First-principles data

Zn3Hg3Se2Te4 (P3m1) / DFT (LDA) / calculated E_gap 0.00 eV
Ga3PAs2 (P3m1), P3m1 order with 17% unlike pairs / DFT-PBEsol / energy relative to the ordered P63mc structure 0.006 meV per atom
ordered Ba0.5Sr0.5Sn0.75Si1.25 (Cm), -1% biaxial strain in the (001) plane / DFT-PBE / average DOS within approximately ±0.4 eV of the Fermi level 0.211 states/eV per atom / strain-induced change in total energy 1.633 meV per atom / mean in-plane stress (negative in compression) -0.864 GPa
Mo3RuPd2Si3 (P3m1) / DFT-PBE / atomic volume 16.8 Å3/atom
InPS4 (I-4), +0.75% biaxial strain in the (100) plane / DFT (LDA) / calculated lowest direct bandgap 2.292 eV; vs experiment: unstrained InPS4 (I-4): band gap = 3.44 eV
InAlP2 (R3m), +2.4% uniaxial strain along [11-20] / SevenNet-l3i5 (machine-learned potential) / atomic volume 23.8 Å3/atom
B2 W0.5Mo0.5 (Pm-3m), -3% uniaxial strain along [111] / PET-OMAD-S (machine-learned potential) / atomic volume 15.3 Å3/atom
MnCo4Ni3 (P-4m2), -1.5% biaxial strain in the (100) plane / MEAM (force field) / strain-induced change in total energy 4.085 meV per atom / mean in-plane stress (negative in compression) -3.994 GPa
AuAlSSe (Cc), on the lattice of AgAlSSe / DFT-PBE / calculated lowest direct bandgap 2.162 eV
LiRhPtBi (F-43m), at 9 GPa / PET-OMat-S (machine-learned potential) / atomic volume 15.8 Å3/atom
GaAlO3 (R-3c) / DFT-PBE / heat of formation -2.30 eV atom⁻¹
ordered MgSn0.5Si0.5O3 (R3), +3% biaxial strain in the (0001) plane, other dimensions held / DFT-r2SCAN / strain-induced change in total energy 26.61 meV per atom / mean in-plane stress (negative in compression) 13.53 GPa